Simulation summary

In experiments on unstrained Ge3Bi2Te6 (R3m), the volume is 28.37 Å³/atom (diffraction).
Task: estimate the rev-vdW-DF2 result for Ge₃Bi₂Te₆ (R3m) (biaxially strained by +1.6% in the (0001) plane).
Answer: atomic volume 31 Å3/atom

Q: What does DFT-r2SCAN give for Fe4Co3Ni (I4/mmm)?
A: The atomic volume is 11 Å3/atom.

Task: estimate the DFT-PBE result for Cd₃SeTe₂ (P3̄m1) (at 1.5 GPa).
Answer: atomic volume 26 Å3/atom

Q: What does DFT-PBE give for Ga₅MgP₄ (R3m)?
A: The atomic volume is 23 Å3/atom.